DFT results

In experiments on YbPd3 (Pm-3m), the volume is 16.56 Å³/atom (diffraction).
Q: What does DFT (r2SCAN) give for YbPd3 (Pm-3m)?
A: The atomic volume is 16.9 Å3/atom.

Task: estimate the DFT (r2SCAN) result for Cu1 O1 S1 Tb1 (P4/nmm).
Answer: atomic volume 15.2 Å3/atom

Q: What does r2SCAN+rVV10 give for Bi10Te3 (R-3m)?
A: The atomic volume is 35.3 Å3/atom.

Q: What does DFT-PBEsol give for C7 Nb2 Sc5 (Cmmm)?
A: The atomic volume is 12.9 Å3/atom.

Task: estimate the DFT (r2SCAN) result for Ga1 In1 O6 Zn3 (R3m).
Answer: atomic volume 11.8 Å3/atom

Task: estimate the hybrid DFT (HSE06) result for Bi1 La3 O7 (Cmcm).
Answer: atomic volume 15.8 Å3/atom

Task: estimate the DFT (r2SCAN) result for Ir2Be2Al (P4/mbm).
Answer: atomic volume 11.4 Å3/atom

Task: estimate the DFT (r2SCAN) result for Gd3GaS6 (Cmc21).
Answer: atomic volume 23.5 Å3/atom

Task: estimate the r2SCAN+rVV10 result for Ag1 Ga1 Mg1 Te3 (Cm).
Answer: atomic volume 31.4 Å3/atom

Task: estimate the DFT (r2SCAN) result for Hf1 Pd5 (Cmmm).
Answer: atomic volume 15.5 Å3/atom

When CuSn (P63/mmc) is measured, the volume is 19.33 Å³/atom (diffraction).
Task: estimate the DFT (r2SCAN) result for NiAs-type CuSn.
Answer: atomic volume 18.6 Å3/atom

Task: estimate the r2SCAN+rVV10 result for Ge2 Hf2 Sb2 Zr3 (Cmcm).
Answer: atomic volume 20.0 Å3/atom

As measured, Co2VSn (Fm-3m) has a volume of 13.46 Å³/atom (diffraction).
Task: estimate the DFT (r2SCAN) result for Co2VSn (Fm-3m).
Answer: atomic volume 13.3 Å3/atom

Q: What does DFT (r2SCAN) give for Cu1 Sc3 (Pnma)?
A: The atomic volume is 20.9 Å3/atom.

Task: estimate the r2SCAN+rVV10 result for HoAu3Ga7 (R-3c).
Answer: atomic volume 17.8 Å3/atom

Q: What does hybrid DFT (HSE06) give for Cd1 Mg2 O3 (Immm)?
A: The atomic volume is 10.7 Å3/atom.